Cr$_2$GeC MAX phase in P6$_3$/mmc by HSE06+D3 -> bulk modulus 137 GPa; vs experimental value: bulk modulus 182 GPa (compression to 50 GPa)
CaGeO3 perovskite in Pnma by HSEsol -> calculated band gap 4.17 eV